Computed values

Task: estimate the r2SCAN result for cleavage on the (111) plane of CoAl (cobalt monoaluminide) (space group No. 221) (cut between atomic planes 0.81 Å apart, with Al outermost on one side and Co on the other) (remark: not checked against measurements; r2SCAN probably overstates the clean faces' magnetism).
Answer: Griffith work of fracture after relaxation in a 1×1 in-plane cell (both fracture surfaces together) 5.59 J m-2, rigid W_sep (both faces together, unrelaxed) 5.76 J m-2, critical cleavage stress σc for rigid separation 35.2 GPa, opening displacement at peak traction 0.6 Å and unrelaxed cleavage energy per broken bond 0.41 eV

Task: estimate the ωB97X-D3(BJ) result for the transition state of the gas-phase abstraction Ti(N(CH3)2)3Cp + H → Ti(CH3NCH2)(N(CH3)2)2Cp + H2 (doublet path).
Answer: imaginary frequency ν‡ (absolute value) 751 cm^-1, sum of Hirshfeld atomic charges Σq over the fragment from reactant 1 0.06 e and net spin population on the first reactant fragment 0.41

Task: estimate the RPBE//rev-vdW-DF2 result for the reaction SiI3CH3* → SiI2CH3* + I* on Si-terminated tetragonal MoSi2(112) (remark: not checked against measurements).
Answer: reaction energy E_rxn, non-interacting separate adsorbates -1.50 eV

Task: estimate the dielectric-dependent range-separated hybrid r2SCAN result for a single-atom F adsorbate on free-standing puckered SnS monolayer (remark: such values missed their lab check).
Answer: E(+/-) - E_VBM 1.32 eV, E_CBM - E(+/-) 1.76 eV and (+1/-1) transition level referenced to vacuum -4.35 eV

Task: estimate the HSE06+rVV10 on r2SCAN+rVV10 geometries result for one Sn atom on free-standing monolayer 1T-PtSe2 with one Se vacancy in the upper face (where it lands from above, in a periodic sheet of 47 atoms).
Answer: HOMO level, with the atom-side vacuum level as zero -5.76 eV and LUMO energy relative to the vacuum level on the atom's side -4.92 eV

Task: estimate the r2SCAN ΔSCF on r2SCAN+rVV10 geometries result for a C atom (bonded to 3 C) of intact adsorbed Ru(EtCp)2 on bare W(110) (coverage 0.88 per nm²) (remark: not checked against measurements; partly dissociated, with a bond stretched by over 18%).
Answer: core-level C 1s binding-energy shift (relative to C bonded to 3 C and Ru in gaseous Ru(EtCp)2, after adding the adsorbate-free surface's work function) -1.15 eV, initial-state part of the C 1s shift (relative to C bonded to 3 C and Ru in gaseous Ru(EtCp)2, after adding the adsorbate-free surface's work function) 1.89 eV and final-state (screening) part of the C 1s shift (relative to C bonded to 3 C and Ru in gaseous Ru(EtCp)2, after adding the adsorbate-free surface's work function) -3.04 eV

Task: estimate the rev-vdW-DF2 result for an ordered monolayer of the aminosilane C15H35NOSi (O-H* + R-SiMe2(NMe2) → O-SiMe2R* + HNMe2, R = 11-hydroxyundecyl) on SiO2(0001) (α-quartz, 9.7 geminal SiOH/nm²) (3.25 molecules per nm², 2 per cell) (remark: this kind of calculation missed its lab check; such tilts were far too large).
Answer: average tail tilt angle from the surface normal 51.5 deg

Task: estimate the PBEsol (partly with r2SCAN force constants) + T-matrix and Boltzmann transport result for a nitrogen-for-oxygen substitution (N_{O}) in α-beryllia (neutral, 1 unpaired electron, 1e20 defects/cm³) (remark: the same calculation in r2SCAN missed its lab check; leaves out scattering by the defect's spin or reorientation).
Answer: average inverse relaxation time for phonon-defect scattering at 3 THz (force-constant change ΔK only) 26 ns⁻¹, average inverse relaxation time for phonon-defect scattering at 4 THz (force-constant change ΔK only) 140 ns⁻¹, average inverse relaxation time for phonon-defect scattering at 6 THz (force-constant change ΔK only) 250 ns⁻¹, average inverse relaxation time for phonon-defect scattering at 8 THz (force-constant change ΔK only) 100 ns⁻¹, average inverse relaxation time for phonon-defect scattering at 12 THz (force-constant change ΔK only) 64 ns⁻¹ and average inverse relaxation time for phonon-defect scattering at 16 THz (force-constant change ΔK only) 71 ns⁻¹

Q: What does optB88-vdW//r2SCAN+rVV10 give for the reaction Cl* + Si2H6 → H* + SiH2(SiH3)Cl on Cl-passivated Si(100)-2×1 with each dimer atom bonded to one Cl (1.18 nm² cell) (remark: r2SCAN+rVV10 missed its lab check on barriers; a lower, reacted state exists)?
A: The activation energy Ea referenced to the adsorbed state is 1.48 eV.

Q: What does r2SCAN give for ScNiGa2 (space group No. 63) (axes a < c < b)?
A: The cell parameter a is 4.012 Å, the unit-cell parameter b is 9.509 Å and the cell length c is 6.415 Å.
In experiments on ScNiGa2 (Cmcm), a = 4.037, b = 9.552, c = 6.467 Å (diffraction, on the paper's own axes).

Task: estimate the harmonic transition-state theory on rev-vdW-DF2 result for the reaction Ru(hfac)2(CO)* → Ru(hfac)(CO)* + hfac* on Ru(0001) (hfac: hexafluoroacetylacetonate) (remark: this method missed its lab check on barriers; the saddle has no imaginary mode on a rigid slab).
Answer: log₁₀ of the forward rate constant kf (s⁻¹) at 200 °C 2.5, log₁₀ of the forward rate constant kf (s⁻¹) at 300 °C 4.4, log₁₀ of the forward rate constant kf (s⁻¹) at 400 °C 5.8 and log10 kb (s⁻¹ per site, unit coverages) at 300 °C 2.8

Q: What does RPBE at r2SCAN's lattice give for the silicon-vacancy pair (Si_{Hf}–V_{O}) in hafnon (hafnium orthosilicate) (charge +2, Cs symmetry, local vibrational mode: the 3rd highest of 5, mostly of atoms other than the defect's Si, in a phonon gap) (remark: its lab check passed, but had no case like this)?
A: The ω_harm (96-site cell) is 788 cm^-1.